{"formula": "AgPd14CsBS2", "sg": "P1", "xc": "PBEsol", "elastic shear modulus [GPa]": 29, "tensile modulus [GPa]": 76}
{"formula": "cubic perovskite CuLaO3", "xc": "HSE06", "atomic volume [Å3/atom]": 11.3, "measured": "CuLaO3 (P4/mmm): volume 11.59 Å³/atom (diffraction)"}
{"formula": "NiMg4O5", "sg": "Fdd2", "xc": "r2SCAN+U", "energy relative to competing phases [meV per atom]": 81}
{"formula": "Th2O2S", "sg": "P-3m1", "xc": "r2SCAN", "ρ [g/cm³]": 9.63, "energy relative to competing phases [meV per atom]": 31, "E_coh [eV/atom]": 7.41, "total DOS at the Fermi energy [per eV per atom]": 0.28}